Calculated properties

Calculations on a (100) film of Ni2GeSi (about 9 Å thick, with Pt for the outermost Ge) with DFT (PBEsol) yield a WF of 5.11 eV.
With PBE0, we obtain for tetragonal Sr2NiMoO6 a calculated widest gap in the density of states around E_F of 3.800 eV, a calculated ε(lowest unoccupied) − ε(highest occupied) of 3.800 eV and a largest single-site spin moment (m_max) of 1.724 μB. When it is measured, the ordered moment is 1.92 μB (for Ni, 2 K, neutron powder diffraction). When Sr2NiMoO6 (I4/m) is measured, the band gap is 2.1 eV (nanostructure, optical absorption).
With DFT (r2SCAN), we obtain for the (010) surface of orthorhombic InGaAlP3 (Imm2) (film thickness 6.0 Å) a calculated band gap E_g of 0.72 eV.
With PBE+D3(BJ), we obtain for a free-standing 2D crystal of monoclinic Ga3Se2S (Cm) (layer number N = 1) (remark: doubtful) an ionisation energy of 6.07 eV.
Calculations on a (010)-oriented film of CdAs (thickness t ≈ 8 Å) with DFT (r2SCAN) yield a calculated band gap E_g of 0.95 eV.
Calculations on the (100) surface of orthorhombic ordered Ti0.5Zr0.5 (Pmmn) (film thickness 6.1 Å) with EAM (force field) yield a surface energy σ of 1.56 J/m2.
With DFT (PBEsol), we obtain for trigonal Co2Ni (P-3m1) a density of states within about 0.2 eV of the Fermi energy of 0.939 states/eV per atom, an average v_F of 3.350 10⁵ m/s, a spin polarization around the Fermi energy of -66.69 % and a largest single-site spin moment (m_max) of 1.602 μB.
With PBEsol+D3(BJ), we obtain for C16 Al2Cu a calculated band gap E_g of 0.00 eV. As measured, it has a band gap of 0 eV (Al2Cu type, a metal, no gap).
Calculations on the (111) surface of cubic Ta (Im-3m) (film thickness 22.0 Å) with DFT (PBE) yield a WF of 3.84 eV. Experiment gives it a work function of 4 eV (bcc, single crystal, (111) face, thermionic emission).
With SCAN, we obtain for the (100) surface of tetragonal Co2HfSi2 (I4/mmm) (film thickness 3.7 Å) a density of states within about 0.2 eV of the Fermi energy of 0.710 states/eV per atom.
With DFT (PBE), we obtain for the (11-20) surface of trigonal CGeSi6 (P3m1) (film thickness 3.7 Å) an ionisation energy of 5.14 eV.
Calculations on a free-standing 2D crystal of BSb with HSEsol yield an ionisation energy of 4.79 eV.
Calculations on the (10-10) surface of PbZnSSe (P63mc) (6.8 Å film) with DFT (r2SCAN) yield an average distance from each atom to its closest neighbor of 2.494 Å, a film thickness (nucleus to nucleus) of 8.145 Å and a min. internuclear distance of 2.285 Å.
With DFT (PBEsol), we obtain for the (0001) surface of Ta2WCo9 (R-3m) (18.4 Å film) an average distance from each atom to its closest neighbor of 2.452 Å, a film thickness (nucleus to nucleus) of 16.39 Å and a min. internuclear distance of 2.404 Å.
Calculations on a neutral O vacancy (4-fold site) in HfZr2TiO8 (P-42m) (24-atom cell) with DFT (PBE) yield a largest host-atom relaxation distance of 0.127 Å.
Calculations on substitutional Pb on the In site (next to 3 As and 1 P) in rhombohedral ordered InP0.5As0.5 (R3m) (biaxial ε_∥ = +3% in (0001) ({111} in cubic indices), 1/14 substitution) with RPBE (remark: doubtful: it includes the strain energy of another functional's geometry) yield a ΔE_sub of 0.88 eV.
Calculations on substitutional C on the N site in cubic Ca3AuN (Pm-3m) (14.3% C doping) with DFT (PBEsol) yield a density of states within about 0.4 eV of the Fermi energy of 0.540 states/eV per atom.
With DFT (PBEsol), we obtain for substitutional C on the N site in B1 HfN (1-in-16 replacement) an a-axis length of 4.504 Å, a mean dopant-site bond length (CN = 6) of 2.237 Å and a change in cell volume per atom of 0.484 %.
With DFT (PBE), we obtain for the neutral Te vacancy (next to 3 Mo) in hexagonal TaMoTe4 (P-6m2) (24-atom supercell) a density of states within about 0.4 eV of the Fermi energy of 0.555 states/eV per atom.
With DFT (PBEsol), we obtain for the (11-20) surface of 2H-CuScO2 (P63/mmc) (6.4 Å film) a calculated direct gap E_g,dir of 2.292 eV. Experimentally, bulk CuScO2 (3-layer polytype, R-3m) has an optical gap of 3.88 eV (powder, UV-vis absorption spectra).
With rVV10, we obtain for hexagonal NbMoS4 (P-6m2) (remark: doubtful: the average over energy may be far from the value at the Fermi level itself, and can even change the other way) a density of states within about 0.4 eV of the Fermi energy of 0.372 states/eV per atom.
With LAK, we obtain for a neutral interstitial O atom in wurtzite MgTe (P6_3mc) (36-atom supercell) a calculated widest gap in the density of states around E_F of 2.228 eV and a calculated ε(lowest unoccupied) − ε(highest occupied) of 2.228 eV. Experiment gives undoped MgTe (β, wurtzite, P63mc) a band gap of 3.49 eV (direct).
With PBE+D3(BJ), we obtain for the neutral Ga vacancy in rhombohedral GaAlO3 (R32) (40-atom supercell) (remark: doubtful: the moment doesn't fit the electron count, so bands are partly filled on this k-mesh) a net μ_spin per cell of 0.618 μB and a largest single-site spin moment (m_max) of 0.125 μB.
With MACE-MPA-0 (machine-learned potential), we obtain for CdHfAs2O8 (I-4m2) (remark: without LO-TO splitting) a highest-frequency Γ mode without LO–TO splitting of 847 1/cm.